{"formula": "C15 YAl2", "xc": "GGA-PBEsol", "ρ_calc [g/cc]": 3.988, "mean nearest-neighbour distance [Å]": 2.919, "length of lattice vector a [Å]": 7.808, "average Y-site bond length (16 nearest neighbors) [Å]": 3.273, "experiment": "density = 3.933 g/cm³ (X-ray density), a = 7.863 Å (powder XRD)"}
{"formula": "VWS2Se2", "sg": "P3m1", "xc": "PBE+D3(BJ)", "ρ_calc [g/cc]": 6.931, "mean nearest-neighbour distance [Å]": 2.417, "length of lattice vector a [Å]": 3.214, "unit-cell parameter c [Å]": 12.24, "average V-site bond length (6 nearest neighbors) [Å]": 2.410}
{"formula": "PtCoB2", "sg": "Pmn21", "xc": "GGA-PBE", "ρ_calc [g/cc]": 11.88, "mean nearest-neighbour distance [Å]": 1.964, "length of lattice vector a [Å]": 3.021, "length of lattice vector b [Å]": 6.630, "unit-cell parameter c [Å]": 3.848, "average Pt-site bond length (7 nearest neighbors) [Å]": 2.465}
{"formula": "Au", "xc": "GGA-PBE", "ρ_calc [g/cc]": 18.24, "mean nearest-neighbour distance [Å]": 2.938, "length of lattice vector a [Å]": 4.155, "average Au-site bond length (12 nearest neighbors) [Å]": 2.938, "experiment": "density = 19.32 g/cm³ (cast), a = 4.08 Å (fcc)"}
{"formula": "PtReS3Se", "sg": "P3m1", "xc": "PBE+D3(BJ)", "ρ_calc [g/cc]": 8.507, "mean nearest-neighbour distance [Å]": 2.429, "length of lattice vector a [Å]": 3.276, "unit-cell parameter c [Å]": 11.69, "average Pt-site bond length (6 nearest neighbors) [Å]": 2.498}
{"formula": "LaSnAlTiO6", "sg": "F-43m", "xc": "r²SCAN", "ρ_calc [g/cc]": 6.238, "mean nearest-neighbour distance [Å]": 2.068, "length of lattice vector a [Å]": 7.698, "average Sn-site bond length (12 nearest neighbors) [Å]": 2.722}
{"formula": "SnGe2S3", "sg": "Cm", "xc": "r²SCAN", "ρ_calc [g/cc]": 4.335, "mean nearest-neighbour distance [Å]": 2.517, "length of lattice vector b [Å]": 3.819, "unit-cell parameter c [Å]": 9.563, "β angle of the conventional unit cell [degrees]": 95.41, "first-shell ⟨d⟩ at the S site [Å]": 2.827}
{"formula": "SnAs2S2Te2", "sg": "I-4m2", "xc": "GGA-PBE", "ρ_calc [g/cc]": 5.424, "mean nearest-neighbour distance [Å]": 2.728, "length of lattice vector a [Å]": 5.825, "unit-cell parameter c [Å]": 10.61, "average As-site bond length (6 nearest neighbors) [Å]": 2.854}